Simulation summary

full matrix elements in PBEsol, on HSE06's bands run on BeTe in F-43m, carriers: holes finished: hole mobility from full matrix elements = 520 cm²/(V s)
DFT (r2SCAN) run on ZrP2O6 in R-3, no. 148, window: 700 1400 finished: strongest Raman line between 700 and 1400 cm⁻¹ = 1057 cm⁻¹, scattering efficiency of the strongest Raman line between 700 and 1400 cm⁻¹ = 295.3 10⁻⁹ per cm and steradian, scattering efficiency of all the Raman lines between 700 and 1400 cm⁻¹, longitudinal ones aside = 305.5 10⁻⁹ per cm and steradian, share of the strongest Raman line between 700 and 1400 cm⁻¹ in the area of all above 50 cm⁻¹, longitudinal ones aside = 69 %, highest vibration at Γ, without the longitudinal shift = 1145 cm⁻¹
r2SCAN+D4 run on L-antimony(III) oxide fluoride finished: density = 5.14 g/cm³, energy above competing phases = 32 meV/atom
r2SCAN with independent particles and optB86b-vdW's gap, where absorption reaches 1 per μm run on TeSe in P3121, no. 152 (remark: by direct transitions alone, 0.25 eV above the indirect gap) finished: photon energy at which absorption reaches 1 per μm = 0.43 eV
DFT (r2SCAN) run on C3H in P63/mcm, no. 193 finished: calculated band gap = 2.51 eV
r2SCAN+rVV10 run on PbGeS3 in Cmc21 finished: calculated band gap = 1.85 eV [observed: PbGeS3 (monoclinic, P21/c): band gap 2.57 eV]
PBEsol, Reuss's bound at 300 K run on zinc-blende cadmium(II) selenide in F-43m, no. 216 finished: Reuss bulk modulus at 300 K by PBEsol = 51.2 GPa [observed: CdSe (wurtzite, P63mc): bulk modulus 53 GPa]
DFT (r2SCAN) run on TaMoS4 in Pm finished: formation energy = -1.08 eV/atom